Calculated properties

## ordered Sb2S1.5Se1.5, sheet, +2% in-plane biaxial strain
SCAN results
electron effective mass: 0.20 electron masses

## Co7 Pt1 (P-6m2)
r2SCAN results
formation energy: 0.0 eV per atom

## wurtzite beryllium oxide, uniaxial strain ∥ [1-100]: -3.6%
HSE06 results
volume: 7 Å³ per atom
measured: unstrained BeO (P63mc): volume 6.90 Å³/atom (diffraction)

## chrome carbide (Cmcm), uniaxial strain ∥ [010]: +2.4%
HSE06 results
computed band gap: 0.0 eV
measured: unstrained Cr3C2 (Pnma): band gap 0 eV (metallic, no gap)

## As2 Be1 (C2/c)
PET-OMAD-S (machine-learned potential) results
volume: 19 Å³ per atom

## Ge3 Y1 (Cmcm), +1% (100) biaxial strain
SevenNet-l3i5 (machine-learned potential) results
energy relative to the unstrained cell: 1.399 meV/atom
mean in-plane stress, positive in tension: 1.054 GPa

## Ag2 Hg2 S4 Ti1 (I-42m)
PET-OMat-S (machine-learned potential) results
remark: without LO-TO splitting
highest zone-center phonon: 363 cm⁻¹

## Eu2 N2 O2 Si1 (P-3m1), external pressure of 2 GPa
PBEsol+U+SOC results
largest spin moment on one atom: 5.881 μB
largest orbital moment on one atom, in size: 1.366 μB

## Pd6 Pt1 (C2/m)
PBEsol+DMFT results
largest lasting moment of a d shell in the paramagnet: 0.107 μB
largest instantaneous moment of a d shell: 0.745 μB
mass enhancement of the quasiparticles: 1.163

## Ca1 O6 Sr1 Ti2 (P4/mmm)
PBEsol results
formation energy: -3.2 eV per atom

## Cr1 K1 Li1 O4 (I-4), -1% (001) biaxial strain
vdW-DF-C09 results
remark: doubtful
electron effective mass: 5.16 electron masses

## ordered Mg0.5Cd0.5S (P4/mmm)
BLYP results
volume: 21 Å³ per atom

## Mg2ZnCdO4 (P1), P1 order
SevenNet-0 (machine-learned potential) results
volume: 11 Å³ per atom

## Hg2 Pb1 S1 Se2 (Cmc21)
PET-MAD-S 1.6 (machine-learned potential) results
lowest optical phonon at the zone centre (negative if imaginary): 17.33 cm⁻¹

## BaAl2SnO6 (R-3)
HSE06 results
computed smallest direct gap: 5.623 eV
hole mass (harmonic mean over directions): 1.558 m_e

## Ge1 O7 Sn1 Y2 (Cm)
SG4 results
volume: 15 Å³ per atom

## S1 Se1 Sn1 (P4/mbm), same cell size and shape as PbSeS
HISS+SOC results
computed band gap: 0.0 eV
measured: S1 Se1 Sn1 (alloy, P-3m1): band gap 1.59 eV (nanostructure, diffuse reflectance)

## Al1 Ga2 In5 N8 (P3m1)
MACE-MPA-0 (machine-learned potential) results
volume: 14 Å³ per atom

## Ti3Co2NiSi3 (Cm), +1.5% biaxial strain in the (001) plane, other dimensions held
optPBE-vdW results
density of states within about 0.2 eV of the Fermi level: 0.660 states/eV per atom

## C4 Lu1 Mn4 Sc1 (F222)
r2SCAN results
lattice constant a: 6.202 Å
lattice constant b: 8.092 Å
lattice constant c: 8.607 Å
density: 7.499 g/cm³
mean distance to the nearest neighbour: 1.988 Å
shortest distance from C to its first shell of neighbours: 1.871 Å

## Fe1 Nb1 Ti3 (C2/m)
OFR2 results
density of states within about 0.2 eV of the Fermi level: 1.031 states/eV per atom

## Bi1 Pd5 Zn1 (P4/mmm), +1% (001) biaxial strain
PET-MAD-S 1.6 (machine-learned potential) results
energy relative to the unstrained cell: 0.911 meV/atom
mean in-plane stress, positive in tension: 0.828 GPa

## rutile ruthenium dioxide, -2% (001) biaxial strain
r2SCAN results
lattice constant a: 4.394 Å
lattice constant c: 3.157 Å
density: 7.250 g/cm³
mean distance to the nearest neighbour: 1.910 Å
shortest distance from O to its first shell of neighbours: 1.910 Å
longest distance from O to its first shell of neighbours: 1.981 Å
measured: unstrained RuO2 (rutile, P42/mnm): density 6.97 g/cm³; unstrained RuO2 (tetragonal, P42/mnm): a = 4.51, c = 3.11 Å

## NaBaCdSb (F-43m)
mBJ results
remark: doubtful
hole mass (harmonic mean over directions): 0.376 m_e